Calculated properties

Q: What does r2SCAN give for the (111) facet of strontiofluorite (F2Sr) (10.2 Å thick)?
A: The VBM depth below vacuum is 8.09 eV.
When F2Sr (Fm-3m) is measured, the ionisation energy is 10.96 eV (printed as work function, Fermi energy plus half the gap).

Task: estimate the r2SCAN result for a two-dimensional structure of GaInS2 (P3m1) (2L) (remark: doubtful).
Answer: VBM depth below vacuum 6.60 eV

Q: What does HSE06@PBE give for a (11-20)-oriented w-AlN surface (4.7 Å thick)?
A: The VBM depth below vacuum is 6.24 eV.
Measurements on AlN (P63mc) find an ionisation energy of 9.5 eV (air-exposed epitaxial film, unchanged after sputter and anneal, synchrotron ARUPS).

Q: What does LDA give for the (110) surface of zinc-blende HgSe (F-43m) (4.3 Å film)?
A: The VBM depth below vacuum is 5.58 eV.
Experiment gives HgSe (F-43m) an ionisation energy of 5.8 eV (photoelectric threshold).

Q: What does r2SCAN give for a two-dimensional structure of CSi (P-6m2) (3L)?
A: The VBM depth below vacuum is 5.28 eV.
As measured, CSi (cubic, F-43m) has an ionisation energy of 7 eV (photoemission threshold).

Q: What does HSE06 give for a neutral S vacancy (V_S) in a sheet of SSeW (36 atoms/cell) (remark: doubtful)?
A: The VBM depth below vacuum is 6.13 eV.

Q: What does PBE give for the (001) surface of SnS2 (Fd-3m) (7.9 Å film)?
A: The VBM depth below vacuum is 6.00 eV.
Experimentally, SnS2 (2H polytype, hexagonal layered, P-3m1) has an ionisation energy of 6.44 eV (single crystal, (001) face, 300 K, XPS valence band and secondary electron cut-off).

Q: What does HSE06@PBE give for a (110)-oriented ZB InP surface (12.6 Å thick)?
A: The VBM depth below vacuum is 5.58 eV.
Experimentally, it has an ionisation energy of 5.85 eV ((110) face, photoemission).